DFT results

rev-vdW-DF2 run on IrGe₂ in Fm3̄m, substitutional Si impurity at the Ge site, 1 out of 16 (remark: doubtful: it includes the strain energy of another functional's geometry) finished: substitution energy = -0.3 eV
DFT (r2SCAN) run on MgAg2In in Fm-3m, Cd substituting for Ag, 1 in 16 finished: substitution energy = 0.5 eV
DFT-LDA run on Y8CGe3Te4 in R-3m, neutral Y interstitial, 32-atom cell, from the pure elements (remark: doubtful: it includes the strain energy of another functional's geometry) finished: formation energy = 0.9 eV
MS1 run on CdFe₂O₄ in I4₁/amd, neutral Fe vacancy defect, 28-atom supercell, elemental reference states finished: formation energy = 4.2 eV
vdW-DF-cx run on TiPt₄S₄Se₆ in P3m1 finished: density of states within about 0.4 eV of the Fermi level = 0.250 states/eV per atom
DFT (PBEsol) run on Mg₂PdSn₂ in I4₁/amd, (001) surface plane, d_slab = 19.6 Å finished: density of states within about 0.2 eV of the Fermi level = 0.344 states/eV per atom
hybrid DFT (HSE06) run on D019 WIr₃ in P6₃/mmc, substitutional Mn impurity at the W site, Mn doping level: 25% finished: density of states within about 0.4 eV of the Fermi level = 0.374 states/eV per atom, spin polarisation near the Fermi level = 23.82 %, net spin moment of the cell = 4.568 μB, largest spin moment on one atom = 4.271 μB
DFT-LDA run on Ba₂PtAl₂ in R3̄m, (112̄0) surface plane, d_slab = 8.6 Å finished: work function = 2.0 eV
HSE06+D3 run on PtS₂ in R3̄m, atomically thin sheet, 2 ML finished: cleavage energy = 0.3 J/m²
PBEsol+DMFT run on CoPt₂Cu in P4/mmm finished: largest lasting moment of a d shell in the paramagnet = 1.493 μB, largest instantaneous moment of a d shell = 1.865 μB, mass enhancement of the quasiparticles = 2.715
DFT (r2SCAN) run on VSi2O6 in C2/c, (001) surface, 5.0 Å film finished: electron affinity = 5.0 eV
DD-r2SCANH run on K2PdO2 in Cmc21, neutral Pd vacancy, 30-atom cell (remark: doubtful) finished: calculated widest gap near the Fermi level = 1.787 eV
DFT (r2SCAN) run on BaYZn₂Ge₂ in P6₃/mmc, neutral Y vacancy defect, 36-atom simulation cell finished: mean outward shift of the defect site's first shell of neighbours = -0.127 Å, largest shift of a host atom = 0.288 Å
DFT (PBEsol) run on Pb₅SSe₃Te in I4mm finished: calculated band gap = 0.3 eV
rev-vdW-DF2 run on PbHfO₃ in R3̄, (112̄0) surface plane, d_slab = 8.5 Å finished: calculated band gap = 3.2 eV; vs measured: bulk PbHfO3 (perovskite, Pbam): band gap 3.4 eV (optical measurement)
PET-OMat-S (machine-learned potential) run on TiGeO4 in P21212, Si substituting for Ge, 1 in 8 finished: substitution energy = -2.6 eV
DFT (r2SCAN) run on C14 TiCr₂, substitutional Pd impurity at the Cr site (6-fold site), 1 out of 24 finished: substitution energy = -0.4 eV
TPSS run on B2 NiAl in Pm3̄m, substitutional Zn impurity at the Al site, Zn doping level: 12.5% finished: density of states within about 0.4 eV of the Fermi level = 0.475 states/eV per atom
BEEF-vdW run on MgCd₅Te₆ in P4̄m2, neutral Cd vacancy defect (site 2 of 3), 24-atom simulation cell (remark: doubtful) finished: net spin moment of the cell = 0.295 μB, largest spin moment on one atom = 0.061 μB
DFT (PBEsol) run on alpha-SnSe in Pnma, substitutional Ag impurity at the Sn site, 1 out of 16 finished: calculated widest gap near the Fermi level = 0.546 eV, calculated gap between filled and empty levels = 0.000 eV; vs measured: undoped SnSe (Pnma): band gap 0.88 eV (polycrystal, 95% dense, UV-Vis-NIR reflectance)
DFT (PBEsol) run on Ag₂GaBO₄ in I4̄, (100) surface plane, d_slab = 4.8 Å finished: ionization energy = 4.9 eV
hybrid DFT (HSE06) run on Zr₂Zn₃ in P4/mbm, neutral Zr vacancy defect, 30-atom simulation cell finished: density of states within about 0.4 eV of the Fermi level = 0.476 states/eV per atom
N12 run on Nb₂CuZn₃ in P6₃/mmc finished: density of states within about 0.4 eV of the Fermi level = 0.894 states/eV per atom
DFT-LDA run on ordered Cd₀.₄Zn₀.₆Se in I4̄m2, (100) surface plane, d_slab = 8.2 Å (remark: doubtful: it includes the strain energy of another functional's geometry) finished: surface energy = 0.5 J/m²
DFT (PBEsol) run on WAlO₄ in Cmmm, substitutional Ag impurity at the W site, 1 out of 4 (remark: doubtful: a missing or small moment may come from starting with too little spin, or none) finished: substitution energy = 5.2 eV
DFT (PBEsol) run on TiMn₁₂ in C2/m finished: density of states within about 0.4 eV of the Fermi level = 1.325 states/eV per atom
DFT (r2SCAN) run on ScAuZnIn in F4̄3m, (110) surface plane, d_slab = 9.4 Å finished: mean distance to the nearest neighbour = 2.816 Å, distance between the film's outermost nuclei = 7.886 Å, shortest distance between two atoms = 2.785 Å
DFT (r2SCAN) run on Ag₃Sn in P6₃/mmc finished: lattice constant a = 6.035 Å, lattice constant c = 4.782 Å, density = 9.739 g/cm³, mean distance to the nearest neighbour = 2.948 Å, shortest distance between two atoms = 2.937 Å; vs measured: a = 2.98 Å (hcp); Ag3Sn (Pmmn): density 9.83 g/cm³ (aged filings)
DFT (PBEsol) run on Pt₆NiZn₂ in Fmmm, neutral Pt vacancy defect (next to 2 Ni, 8 Pt and 2 Zn), 27-atom simulation cell finished: density of states within about 0.4 eV of the Fermi level = 0.958 states/eV per atom, spin polarisation near the Fermi level = -9.96 %, largest spin moment on one atom = 0.343 μB
DFT (PBEsol) run on CoTi₂S₄ in C2/m, (100) surface plane, d_slab = 16.4 Å finished: calculated band gap = 0.0 eV
rSCAN run on HfFe₄Pt in F4̄3m finished: density of states within about 0.4 eV of the Fermi level = 0.704 states/eV per atom, spin polarisation near the Fermi level = -52.28 %, largest spin moment on one atom = 2.555 μB
DFT-LDA run on YScCu₂O₄ in P3̄m1, (112̄0) surface plane, d_slab = 6.7 Å finished: ionization energy = 4.6 eV